[r2SCAN with spin–orbit coupling] ThRh2B2C (I4/mmm) (remark: The undoped crystal's own electrons and holes change the coefficient by 10 μV/K or more up to 10²¹ per cm³ at 300 K, up to 10²¹ at 600 K and up to 10²¹ at 900 K, and the second set's often at heavier doping and lower temperature too. Those values, of which some even have their sign reversed, hang on the overlap, and on giving electrons and holes the same relaxation time. r2SCAN can close a real gap): undoped carriers of each sign (300 K) = 3.1e+21 per cm³, undoped carriers of each sign (600 K) = 3.1e+21 per cm³, undoped carriers of each sign (900 K) = 3.1e+21 per cm³
[r2SCAN+U and HSE06] TaMoO4 (I41md): strongest infrared line = 666 cm-1, strongest infrared line's intensity = 2913 km/mol, total infrared intensity = 9185 km/mol, highest polar longitudinal frequency = 819 cm-1
[r2SCAN with spin–orbit coupling] Zr2SeS3 (Pmn21), n-type carriers (remark: The undoped crystal's own electrons and holes change the coefficient by 10 μV/K or more up to 10¹⁸ per cm³ at 900 K, and the second set's often at heavier doping and lower temperature too. Those values hang on the gap, and on giving electrons and holes the same relaxation time. r2SCAN usually makes a gap too narrow. HSE06 gives these bands a gap of 1.45 eV): highest power factor over relaxation time (300 K) = 27 ×10¹⁰ W/(m K² s), highest power factor over relaxation time (600 K) = 69 ×10¹⁰ W/(m K² s), highest power factor over relaxation time (900 K) = 100 ×10¹⁰ W/(m K² s)
[HSE06 with spin–orbit coupling] Zr2Ni2GaBi (I-42d): undoped carriers of each sign (300 K) = 3.3e+14 per cm³, undoped carriers of each sign (600 K) = 4.1e+17 per cm³, undoped carriers of each sign (900 K) = 6.1e+18 per cm³
[r2SCAN meta-GGA] Ag2PdF4 (I4/mmm): electronic permittivity = 3.32, ionic permittivity = 3.83, refractive index = 1.82, birefringence = 0.047, reflectance below the gap = 0.085, electronic polarisability = 10.9 Å³ per formula unit
[r2SCAN meta-GGA] barylite-1O (BaBe2Si2O7), 300 K: frequency below which heat is carried (50%) = 69 cm-1, frequency below which heat is carried (90%) = 462 cm-1
[r2SCAN+U] Sr6NiRu2O12 (C2/m), at 300 K: lattice thermal conductivity (a) = 3.3 W/(m K), lattice thermal conductivity (b) = 3.7 W/(m K), lattice thermal conductivity (c) = 3.5 W/(m K)
[r2SCAN+U] Bi2NiPtO6 (R3), 300 K: frequency below which heat is carried in 100 nm grains (50%) = 51 cm-1, frequency below which heat is carried in 100 nm grains (90%) = 131 cm-1
[r2SCAN+U] NdCrTeO6 (P-31c) (remark: 4f levels left out): energy above hull = 0.0 meV/atom, density = 5.94 g/cm³, net moment without 4f moments = 0.00 μB per formula unit, formation energy with spin-orbit coupling = -2.364 eV/atom
[r2SCAN+rVV10] CrV2S6 (P2/c), at 300 K: frequency below which heat is carried (50%) = 44 cm-1, frequency below which heat is carried (90%) = 99 cm-1
[r2SCAN meta-GGA] rhombohedral B13C2: thermal expansion at 300 K (a) = 1.2 ppm/K, thermal expansion at 300 K (b) = 1.2 ppm/K, thermal expansion at 300 K (c) = 4.4 ppm/K; vs experiment: linear thermal expansion coefficient = 4.76 10⁻⁶/K (in the basal plane, 293 to 708 K, X-ray diffraction), linear thermal expansion coefficient = 4.4 10⁻⁶/K (along c, 293 to 708 K, X-ray diffraction)
[r2SCAN meta-GGA] MoZn7 (Fm-3m): strongest Raman line efficiency = 0 ×10⁻⁹ per cm per sr, total Raman efficiency = 0 ×10⁻⁹ per cm per sr
[HSE06 with spin–orbit coupling] antiferroelectric PbZrO3, holes in the valence band: Seebeck coefficient at 900 K (doping 1e+18 per cm³) = 691 μV/K, Seebeck coefficient at 900 K (doping 1e+19 per cm³) = 493 μV/K, Seebeck coefficient at 900 K (doping 1e+20 per cm³) = 297 μV/K, Seebeck coefficient at 900 K (doping 1e+21 per cm³) = 117 μV/K
[PBEsol with spin–orbit coupling] LaPtAuGa2 (P4/nmm): phonon-limited resistivity at 300 K = 52 μΩ cm
[r2SCAN+U] MgVO3 (Cmcm), 300 K: cubic forces at classical thermal displacements percent of harmonic = 15, four phonon percent of heat carrying phonons scattering = 23, tunnelling percent of conductivity = 3
[r2SCAN meta-GGA] K3Na4Si3(BF4)F18 (Imm2): strongest Raman line = 659 cm-1, strongest Raman line percent of area = 28, strongest Raman line efficiency = 5.3 ×10⁻⁹ per cm per sr, total Raman efficiency = 19 ×10⁻⁹ per cm per sr, mean electronic permittivity = 1.82
[r2SCAN meta-GGA] AgCu2VSe4 (P-42m): strongest infrared line = 340 cm-1, strongest infrared line's intensity = 141 km/mol, total infrared intensity = 252 km/mol, highest polar longitudinal frequency = 344 cm-1
[r2SCAN+U] orthorhombic HoCrO3, 600 K: lattice thermal conductivity within one 100 nm grain (a) = 3.3 W/(m K), lattice thermal conductivity within one 100 nm grain (b) = 3.1 W/(m K), lattice thermal conductivity within one 100 nm grain (c) = 3.0 W/(m K)
[r2SCAN+rVV10] CsCu2ICl2 (P21/m): mean phonon frequency (Cs) = 57 cm-1, mean phonon frequency (Cu) = 98 cm-1, mean phonon frequency (I) = 86 cm-1, mean phonon frequency (Cl) = 157 cm-1
[HSE06 with spin–orbit coupling] LaGaO3 (I4/mcm), n-type carriers: highest power factor over relaxation time (300 K) = 3.3 ×10¹⁰ W/(m K² s), highest power factor over relaxation time (600 K) = 8.8 ×10¹⁰ W/(m K² s), highest power factor over relaxation time (900 K) = 19 ×10¹⁰ W/(m K² s)
[r2SCAN+U and HSE06] BaMn(SO4)2 (P321): static dielectric constant = 8
[r2SCAN meta-GGA] SrAlSi5O2N7 (P1): electron Frohlich coupling = 2.50, electron polaron binding = 128 meV, electron polaron mass = 0.77 m_e, hole Frohlich coupling = 5.31, hole polaron binding = 285 meV, mean longitudinal polar phonon = 49 meV
[r2SCAN meta-GGA] Bi2OS2 (Cmc21), at 300 K: frequency below which heat is carried in 100 nm grains (50%) = 38 cm-1, frequency below which heat is carried in 100 nm grains (90%) = 179 cm-1
[r2SCAN meta-GGA] beta-BeO: highest polar longitudinal frequency = 1171 cm-1; vs experiment: BeO (P63mc): zone-centre LO phonon = 32.7 THz, or 1090 cm⁻¹